formula; space group; functional; remark; formation energy [eV/atom]; experiment
hexagonal ScCo3P2; P6/mmm; DFT (r2SCAN); doubtful: it includes the strain energy of another functional's geometry; -0.71; -
rhombohedral CuMnS2; R-3m; MACE-MPA-0 (machine-learned potential); -; -0.41; -
monoclinic ZnGeO3 (zinc metagermanate); Cm; DFT (r2SCAN); doubtful: it includes the strain energy of another functional's geometry; -1.58; -
NbMoIrAg; Pmm2; PET-OMat-S (machine-learned potential); -; 0.06; -
orthorhombic AuIn8Sb; C222; DFT-PBE; -; -0.05; -
rhombohedral AgLiNb2O6; R3; optB88-vdW; -; -2.38; -
Sc3AlN4; R-3m; LAK; doubtful: it includes the strain energy of another functional's geometry; -1.84; -
trigonal ZrTe2 (zirconium(IV) telluride); P-3m1; optB88-vdW; doubtful: it includes the strain energy of another functional's geometry; -0.90; formation enthalpy -294.1 kJ/mol (powder, 298.15 K, fluorine combustion calorimetry)
cubic Hf3N4 (trihafnium tetranitride); I-43d; PET-MAD-S 1.6 (machine-learned potential); -; -1.70; -
trigonal SnGeSSe; P3m1; DFT-PBE; -; -0.27; -
hexagonal Dy3Co8Sn4; P6_3mc; DFT-PBE; -; -0.30; -
monoclinic TiMoSe2Te2; Pm; DFT (LDA); -; -0.61; -
orthorhombic RuCo3Si8; Cmmm; DFT-PBE; -; -0.37; -
rhombohedral NaNbO3 (sodium metaniobate); R3c; SevenNet-0 (machine-learned potential); -; -2.45; NaNbO3 (Pbcm): formation enthalpy -1315.9 kJ/mol (298 K)
AlBNP; P-6m2; rVV10; doubtful: it relaxed to a cell whose proportions differ from the given one's by over 8%; -0.55; -
trigonal TiWN; P31m; DFT (LDA); -; -1.17; -